{"compound": "InNi8Ca3", "space_group": "R3m", "system": "pressurized to 5 GPa", "method": "PET-OMat-S (machine-learned potential)", "cell volume per atom [Å3/atom]": 14.3}
{"compound": "RhBa4P", "space_group": "C2/m", "system": "+1.6% isotropic strain within the (001) plane", "method": "GGA-PBEsol", "cell volume per atom [Å3/atom]": 46.2}
{"compound": "GaInS3", "space_group": "P6_1", "system": "-2% isotropic strain within the (0001) plane", "method": "GGA-PBEsol", "cell volume per atom [Å3/atom]": 22.7}
{"compound": "Al5N2P2Sb", "space_group": "I-4m2", "method": "PET-OMat-S (machine-learned potential)", "cell volume per atom [Å3/atom]": 17.3}
{"compound": "Nb2TaSiGe5", "space_group": "C2", "system": "+2.4% biaxial strain in the (001) plane", "method": "PET-OMat-S (machine-learned potential)", "cell volume per atom [Å3/atom]": 16.7}
{"compound": "IrCoNi2Al4", "space_group": "I4mm", "method": "HSE06 hybrid DFT", "cell volume per atom [Å3/atom]": 12.1}
{"compound": "TiCuNS", "space_group": "R-3m", "method": "GGA-PBEsol", "cell volume per atom [Å3/atom]": 12.5}
{"compound": "BiAg2TlCl6", "space_group": "R-3", "method": "HSE06 hybrid DFT", "cell volume per atom [Å3/atom]": 32.5}
{"compound": "Cs2CaPb2Te4", "space_group": "C2/m", "method": "r2SCAN meta-GGA", "cell volume per atom [Å3/atom]": 41.9}
{"compound": "Ni7Ge", "space_group": "P-6m2", "system": "+1.2% isotropic strain within the (0001) plane", "method": "r2SCAN meta-GGA", "remark": "doubtful", "cell volume per atom [Å3/atom]": 11.0}
{"compound": "Al2SiO5", "space_group": "Pnnm", "system": "at 8 GPa", "method": "GGA-PBEsol", "cell volume per atom [Å3/atom]": 10.3, "expt.": "Al2SiO5 (Pnnm) at ambient pressure: volume = 10.71 Å³/atom (295 K, diffraction)"}
{"compound": "CsCl-type LaSb", "space_group": "Pm-3m", "method": "HSEsol", "cell volume per atom [Å3/atom]": 30.0, "expt.": "LaSb (Fm-3m): volume = 34.17 Å³/atom (diffraction)"}
{"compound": "Al2Cu2AgNi3", "space_group": "Pmmm", "method": "r2SCAN meta-GGA", "cell volume per atom [Å3/atom]": 12.1}
{"compound": "SeTe", "space_group": "C2/m", "system": "+2% isotropic strain within the (001) plane", "method": "r²SCAN+D3(BJ)", "cell volume per atom [Å3/atom]": 30.7}
{"compound": "AlZr3N", "space_group": "Cmcm", "system": "+2% strain applied along the [010] axis", "method": "DFT-LDA", "cell volume per atom [Å3/atom]": 16.8}
{"compound": "In3PAs2", "space_group": "Pm", "system": "Pm ordered phase, 50% dissimilar pairs", "method": "GGA-PBEsol", "cell volume per atom [Å3/atom]": 27.3}
{"compound": "87R-SiC", "method": "HSE06 hybrid DFT", "cell volume per atom [Å3/atom]": 10.3, "expt.": "volume = 10.34 Å³/atom (diffraction)"}
{"compound": "MgAl2HfO6", "space_group": "R3", "method": "HSE06 hybrid DFT", "cell volume per atom [Å3/atom]": 9.7}
{"compound": "C2H6Cl5SeTa", "space_group": "Cmc2_1", "system": "+2% isotropic strain within the (001) plane", "method": "rVV10", "cell volume per atom [Å3/atom]": 17.4}
{"compound": "Hf3InP", "space_group": "Cmcm", "system": "+1.6% uniaxial strain along [010]", "method": "r2SCAN meta-GGA", "cell volume per atom [Å3/atom]": 20.8}
{"compound": "PdU2C2", "space_group": "I4/mmm", "method": "HISS", "remark": "doubtful", "cell volume per atom [Å3/atom]": 16.7}
{"compound": "Al6PAs5", "space_group": "R3", "method": "r2SCAN meta-GGA", "cell volume per atom [Å3/atom]": 22.4}
{"compound": "Co7Cu2Ru3", "space_group": "P3m1", "method": "GGA-PBEsol", "cell volume per atom [Å3/atom]": 11.4}
{"compound": "GaTi2N MAX phase", "system": "+2.25% strain applied along the [0001] axis", "method": "r2SCAN meta-GGA", "cell volume per atom [Å3/atom]": 13.0}